Simulation summary

According to PBE, ordered ZnS₀.₅Se₀.₅ (P3m1) (+2% uniaxial strain along [11-20]) has a unit-cell edge length a of 3.945 Å, a unit cell dimension c of 6.461 Å, a crystallographic density Dx of 4.548 g/cm^3, a mean nearest-neighbour distance of 2.392 Å, a shortest Zn nearest-neighbour distance of 2.362 Å and a first-shell Zn bond distance (max.) of 2.490 Å.
According to PBE+SOC, ordered Zr₀.₅Ti₀.₅N (R3̄m) (at 5 GPa) has a density of states within about 0.2 eV of the Fermi energy of 0.391 states/eV per atom.
According to r²SCAN, MgY2Te4 (P-6m2) (+2% biaxial strain in the (0001) plane, other dimensions held) has a calculated bandgap energy of 1.40 eV.
According to rev-vdW-DF2, NbAl (Cmmm) has a density of states within about 0.2 eV of the Fermi energy of 0.465 states/eV per atom.
At the PBE level, CuMnSb (I4̄m2) (+2% uniaxial strain along [001]) shows a magnetic moment of 0.00 Bohr magnetons per atom.
At the PBEsol level, a sheet of PbPTe3 shows a unit-cell edge length a of 7.322 Å, a mean nearest-neighbour distance of 2.581 Å and a distance between the outermost atomic planes of 3.654 Å.
According to SCAN, SiGe (P-6m2) (at 2 GPa) has an average volume per atom of 20.9 Å³ per atom.
According to SevenNet-0 (machine-learned potential), YVCoAg (Amm2) has an E_f of 0.22 eV atom⁻¹.
According to MACE-MPA-0 (machine-learned potential), Cd2Zn2S3Se (P3m1) has a polycrystalline shear modulus in the Voigt-Reuss-Hill approximation of 19.89 GPa, a Young's modulus E in the Hill approximation of 53.21 GPa, an elastic constant C11 of 82.23 GPa, an elastic constant C12 of 42.58 GPa, an elastic constant C13 of 34.39 GPa and an elastic constant C33 of 106.1 GPa.
At the PBE level, ordered Cd₀.₂₅Zn₀.₇₅O (Amm2) (+1.5% biaxial strain in the (001) plane) (remark: without LO-TO splitting) shows an ω_max(Γ) of 506 cm⁻¹.
At the PBE level, ordered Pd₂Ge₀.₅Si₀.₅ (P6̄) (remark: doubtful: it includes the strain energy of another functional's geometry) shows an E_f of -0.59 eV atom⁻¹.
According to GLLB-SC, WSSe (R3m) has a calculated direct band gap of 2.123 eV. In experiments on WSSe (alloy, P63/mmc), the optical gap is 1.77 eV (1 layer, micro-photoluminescence peak).
At the AM05 level, fcc Sc shows an average volume per atom of 23.8 Å³ per atom. Experiment gives Sc (Fm-3m) a volume of 23.41 Å³/atom (diffraction).
At the PET-MAD-S 1.6 (machine-learned potential) level, AuAg₉In₂ (Cmmm) shows a polycrystalline shear modulus in the Voigt-Reuss-Hill approximation of 24.85 GPa, a Young's modulus E in the Hill approximation of 67.64 GPa, a Poisson's ratio (Hill) of 0.361, a longitudinal wave speed cL in a polycrystal of 3.267 km s⁻¹, a transverse sound velocity vt of the polycrystalline aggregate of 1.524 km s⁻¹ and a Debye temperature ΘD from the average sound velocity of 194.7 K.
According to MACE-MPA-0 (machine-learned potential), Ti₂TaWN₄ (P3m1) (-3% biaxial strain in the (0001) plane) has an average volume per atom of 9.6 Å³ per atom.
According to PET-MAD-S 1.6 (machine-learned potential), ordered Si₀.₁₂₅Ge₀.₈₇₅ (Pmm2) has an E_f of 0.00 eV atom⁻¹.
At the r²SCAN level, YInN₂ (P2₁/m) shows a unit-cell edge length a of 6.707 Å, a lattice constant b of 4.827 Å, a unit cell dimension c of 7.555 Å, a crystallographic density Dx of 7.012 g/cm^3, a mean nearest-neighbour distance of 2.337 Å and a β (conventional cell) of 116.2 °.
According to GFN1-xTB (tight binding), ordered Hf₀.₂₅Ti₀.₇₅O₂ (C2/m) (-1% biaxial strain in the (100) plane) (remark: doubtful: the result may have an error that comes from the set-up or the analysis) has an effective mass of electrons of 1.38 m0.
According to PBE, RuSbS (P21/c) (+1.5% uniaxial strain along [010], other dimensions held) has a hole effective mass (harmonic mean over directions) of 0.612 m0.
At the PET-OMAD-S (machine-learned potential) level, Hf₄VC₅ (R3̄m) shows an E_f of -0.88 eV atom⁻¹.
According to PBE+D3(BJ), LiOH (P4/nmm) (-1.5% uniaxial strain along [100]) has a unit cell dimension c of 4.092 Å, a crystallographic density Dx of 1.602 g/cm^3, a mean nearest-neighbour distance of 1.291 Å, a shortest H nearest-neighbour distance of 0.969 Å, a first-shell H bond distance (max.) of 0.969 Å and a mean transverse normal strain of 0.444 %. In experiments on unstrained LiOH (P4/nmm), the density is 1.46 g/cm³. In experiments on unstrained LiOH (tetragonal, P4/nmm), a = 3.557, c = 4.349 Å.
According to PBEsol, Li₄TeSeO₈ (Amm2) has a first-shell Se bond distance (max.) of 1.680 Å.
According to LDA, AuBiH₄ (Cmmm) (at 1.5 GPa) has a density of states within about 0.2 eV of the Fermi energy of 0.262 states/eV per atom.
At the PBE level, ScCu₂GaO₄ (P3̄m1) (+1.5% biaxial strain in the (0001) plane) shows an effective mass of electrons of 0.46 m0.